We ran r2SCAN on Fe4TiHf5 (No. 123) and found that its formation energy is -0.08 eV per atom. When Rb3U2S7 (C2/m) is calculated with r2SCAN+rVV10, the formation energy is -1.52 eV per atom. We ran r2SCAN+U on YVO3 (P21/c) and found that its formation energy is -3.29 eV per atom. We ran vdW-DF2 on LaFe4Sb12 (Im-3) and found that its formation energy is -0.02 eV per atom. When Ba12As5N2 (No. 12) is calculated with r2SCAN+rVV10, the formation energy is -1.04 eV per atom. We ran r2SCAN on Ba3Np2O4N3 (P-1) and found that its formation energy is -2.43 eV per atom. We ran r2SCAN+rVV10 on Ca5P3 (No. 62) and found that its formation energy is -1.27 eV per atom. When NpAg2Br6 (No. 162) is calculated with r2SCAN+rVV10, the formation energy is -1.11 eV per atom. When layered caesium antimony iodide is calculated with revTPSS, the formation energy is -0.95 eV per atom. We ran r2SCAN+U on AgCuCoF6 (P-31c) and found that its formation energy is -1.84 eV per atom. We ran r2SCAN0 on 1T-vanadium(IV) selenide (No. 164) and found that its formation energy is -1.03 eV per atom. We ran rev-vdW-DF2 on trimolybdenum heptaantimonide (No. 229) and found that its formation energy is 0.01 eV per atom. When B19 TiPt (Pmma) is calculated with r2SCAN0, the formation energy is -1.09 eV per atom. We ran r2SCANh on Ti2Ga (P63/mmc) and found that its formation energy is -0.49 eV per atom. When Ti2Ga (P63/mmc) is measured, the formation enthalpy is -117 kJ/mol (powder, 298 K, direct synthesis calorimetry). When CrMnFeGe (I-4m2) is calculated with r2SCAN, the formation energy is -0.03 eV per atom. We ran r2SCAN on Sr5Ge2Sb (No. 140) and found that its formation energy is -0.87 eV per atom.